Calculated properties

## Sr2GeSe4 (space group Ama2), wavelength: 589
HSE06 with independent particles, at long wavelengths results
long-wave refractive index by independent particles on HSE06's bands: 2.32
long-wave birefringence by independent particles on HSE06's bands: 0.063

## rutile FeF2 (space group P42/mnm), wavelength: 193
HSE06 with independent particles, at long wavelengths results
long-wave refractive index by independent particles on HSE06's bands: 1.51
long-wave birefringence by independent particles on HSE06's bands: 0.002
expt.: refractive index = 1.514 (at 589 nm, middle principal value)

## beta-Ge3N4 (space group P63/m), wavelength: 589
HSE06 with independent particles, at long wavelengths results
long-wave refractive index by independent particles on HSE06's bands: 2.05
long-wave birefringence by independent particles on HSE06's bands: 0.029
expt.: Ge3N4 (Fd-3m): refractive index = 2.4 (Brillouin scattering combined with laser ultrasonics)

## Cu2MgIn2S5 (space group C2), wavelength: 248
HSE06 with independent particles, at long wavelengths results
long-wave refractive index by independent particles on HSE06's bands: 2.37
long-wave birefringence by independent particles on HSE06's bands: 0.018

## double perovskite Ba2MgMoO6, wavelength: 193
HSE06 with independent particles, at long wavelengths results
long-wave refractive index by independent particles on HSE06's bands: 2.15
long-wave birefringence by independent particles on HSE06's bands: 0.000

## rutile titanium(IV) oxide, wavelength: 589
HSE06 with independent particles, at long wavelengths results
long-wave refractive index by independent particles on HSE06's bands: 2.34
long-wave birefringence by independent particles on HSE06's bands: 0.179
expt.: refractive index = 2.903 (rutile, at 589 nm, higher of two principal indices), size of the birefringence = 0.287 (rutile, visible)

## BaCa2(AsO4)2 (space group R-3), wavelength: 589
HSE06 with independent particles, at long wavelengths results
long-wave refractive index by independent particles on HSE06's bands: 1.75
long-wave birefringence by independent particles on HSE06's bands: 0.002

## tellurium(IV) oxide (TeO2) (space group P212121), wavelength: 532
HSE06 with independent particles, at long wavelengths results
long-wave refractive index by independent particles on HSE06's bands: 2.11
long-wave birefringence by independent particles on HSE06's bands: 0.074
expt.: TeO2 (phase not stated): refractive index = 2.26 (at 633 nm, circularly polarised light); TeO2 (tellurite, Pbca): size of the birefringence = 0.35 (single crystal, at 671 nm)

## ordered Mg0.5Zn0.5O (space group P3m1), wavelength: 589
HSE06 with independent particles, at long wavelengths results
long-wave refractive index by independent particles on HSE06's bands: 1.74
long-wave birefringence by independent particles on HSE06's bands: 0.003

## Ba3SeO6 (space group C2/m), wavelength: 193
HSE06 with independent particles, at long wavelengths results
long-wave refractive index by independent particles on HSE06's bands: 1.91
long-wave birefringence by independent particles on HSE06's bands: 0.011

## kesterite copper magnesium tin selenide, wavelength: 230
HSE06 with independent particles, at long wavelengths results
long-wave refractive index by independent particles on HSE06's bands: 2.65
long-wave birefringence by independent particles on HSE06's bands: 0.016

## β-gallium sesquioxide (space group C2/m), wavelength: 589
HSE06 with independent particles, at long wavelengths results
long-wave refractive index by independent particles on HSE06's bands: 1.83
long-wave birefringence by independent particles on HSE06's bands: 0.025
expt.: refractive index = 1.84 (single crystal, at 980 nm, lower of two values)